Calculated properties

Calculations on ordered In0.75Ga0.25 (Cmmm, No. 65) (at 1 GPa) with GGA-PBE (remark: doubtful) yield a ⟨vF⟩ of 10.32 10⁵ m/s. With GGA-PBE, we obtain for AuIn (Pm-3m, No. 221) (remark: doubtful) a ⟨vF⟩ of 10.10 10⁵ m/s. With GGA-PBE, we obtain for CsCl-type lithium auride (Pm-3m, No. 221) (remark: doubtful) a ⟨vF⟩ of 11.09 10⁵ m/s. Calculations on VSe2 (P-3m1) with PBE+D3(BJ) yield a ⟨vF⟩ of 3.301 10⁵ m/s, a spin polarization near the Fermi level of -1.05 % and a largest on-site spin moment of 0.481 μB. Calculations on Gd2SeP (R-3m, No. 166) (+0.5% biaxial strain in the (0001) plane) with GGA-PBEsol yield a ⟨vF⟩ of 4.120 10⁵ m/s, a largest on-site spin moment of 6.764 μB, a strain energy of 0.461 meV per atom and an avg. in-plane stress (+ = tension) of 0.685 GPa. Calculations on InTlNSb (P3m1, No. 156) with GGA-PBEsol (remark: doubtful) yield a ⟨vF⟩ of 5.969 10⁵ m/s. Experiment gives CeMg (Pm-3m) an ordered moment of 1.85 μB (CsCl type, for Ce, 4.2 K). With SCAN, we obtain for B2 CeMg (Pm-3m) a ⟨vF⟩ of 1.084 10⁵ m/s and a largest on-site spin moment of 0.919 μB. With GGA-PBE, we obtain for EuGeN2 (P3m1, No. 156) (on the lattice of EuSnN2) a ⟨vF⟩ of 0.838 10⁵ m/s and a largest on-site spin moment of 6.369 μB. With DFT-LDA, we obtain for Ru2PtNi (P3m1, No. 156) a ⟨vF⟩ of 3.163 10⁵ m/s. With GGA-PBE, we obtain for Sn2GePb (P-4m2, No. 115) (remark: doubtful) a ⟨vF⟩ of 6.017 10⁵ m/s. Calculations on YGa3 (Pm-3m, No. 221) with DFT-LDA (remark: doubtful) yield a ⟨vF⟩ of 7.578 10⁵ m/s. Calculations on B33 CuZr with revPBE (remark: doubtful) yield a ⟨vF⟩ of 2.284 10⁵ m/s. As measured, Ag (Fm-3m) has a shear modulus of 28 GPa (approximate), a Young's modulus of 79 GPa (polycrystal, 291 K, worked, static or longitudinal vibrations), a C11 of 124 GPa (fcc, 298 K), a C12 of 90.7 GPa (fcc, single crystal, 298 K) and a C44 of 46.1 GPa. With GGA-PBE, we obtain for silver (Fm-3m, No. 225) a ⟨vF⟩ of 13.88 10⁵ m/s, an arithmetic mean of the Voigt and Reuss shear moduli of 27.63 GPa, a modulus of elasticity (Hill average) of 75.34 GPa, a C11 of 111.9 GPa, a C12 of 82.13 GPa and a C44 of 41.79 GPa. Calculations on GaAlNSb (R3m) (at 4 GPa) with LAK (remark: doubtful) yield a ⟨vF⟩ of 9.871 10⁵ m/s. With r²SCAN, we obtain for CuAl3 (R-3m, No. 166) a ⟨vF⟩ of 10.50 10⁵ m/s. Calculations on ordered Sn0.5Ge0.5 (P6_3/mmc, No. 194) with GGA-PBE yield a ⟨vF⟩ of 9.269 10⁵ m/s, an arithmetic mean of the Voigt and Reuss shear moduli of 15.62 GPa, a modulus of elasticity (Hill average) of 42.26 GPa, an energy per atom referenced to the P3m1 structure of 126.8 meV per atom, a Poisson's ratio (Hill) of 0.352 and a longitudinal sound velocity vl (polycrystalline) of 3.285 km/s. With optB88-vdW, we obtain for B2 AlIr a ⟨vF⟩ of 3.738 10⁵ m/s. Calculations on L10 NiCu (P4/mmm, No. 123) with r²SCAN yield a ⟨vF⟩ of 3.217 10⁵ m/s. Calculations on ordered EuS0.5Te0.5 (R-3m, No. 166) with WC yield a ⟨vF⟩ of 1.584 10⁵ m/s and a largest on-site spin moment of 6.754 μB. Calculations on L12 MnNi3 (Pm-3m, No. 221) with GGA-PBEsol (remark: doubtful) yield a ⟨vF⟩ of 2.207 10⁵ m/s. With RPBE, we obtain for titanium nitride (P6_3/mmc, No. 194) (remark: doubtful) a ⟨vF⟩ of 3.672 10⁵ m/s. With MS2, we obtain for MnPd2Cu (Fm-3m, No. 225) (remark: doubtful) a ⟨vF⟩ of 7.244 10⁵ m/s. Calculations on cubic ReO3 (Pm-3m) (+1% uniaxial strain along [001]) with GGA-PBEsol yield a ⟨vF⟩ of 8.538 10⁵ m/s, a strain energy of 2.421 meV per atom and a uniaxial stress σ (positive in tension) of 6.154 GPa. Calculations on ordered Hf0.5Ti0.5Ge (Cmmm, No. 65) with GGA-PBE (remark: doubtful) yield a ⟨vF⟩ of 4.104 10⁵ m/s. Calculations on Heusler FeCo2In (Fm-3m, No. 225) with GGA-PBEsol yield a ⟨vF⟩ of 5.556 10⁵ m/s and a largest on-site spin moment of 2.776 μB. Calculations on ordered W0.5Mo0.5N (Pmm2, No. 25) (+2% uniaxial strain along [100], other dimensions held) with DFT-LDA yield a ⟨vF⟩ of 5.083 10⁵ m/s. Calculations on AuGaO2 (P3m1, No. 156) with GGA-PBE yield a ⟨vF⟩ of 1.323 10⁵ m/s. With GGA-PBEsol, we obtain for hafnium monosilicide (Cmmm, No. 65) (on the lattice of TiSi) a ⟨vF⟩ of 7.078 10⁵ m/s. Calculations on PbZnTe2 (R-3m, No. 166) (on the lattice of PbCdTe2) with GGA-PBE yield a ⟨vF⟩ of 4.871 10⁵ m/s. With DFT-LDA, we obtain for CdNiO2 (P3m1, No. 156) a ⟨vF⟩ of 1.748 10⁵ m/s, a spin polarization near the Fermi level of -70.81 % and a largest on-site spin moment of 1.389 μB. Calculations on NaCl-type terbium nitride with GGA-PBE yield a ⟨vF⟩ of 0.864 10⁵ m/s, an arithmetic mean of the Voigt and Reuss shear moduli of 111.8 GPa, a modulus of elasticity (Hill average) of 266.3 GPa, a C11 of 294.4 GPa, a C12 of 67.80 GPa and a C44 of 110.9 GPa. With PW91, we obtain for rock-salt ZrN (Fm-3m) (remark: doubtful) a ⟨vF⟩ of 9.951 10⁵ m/s.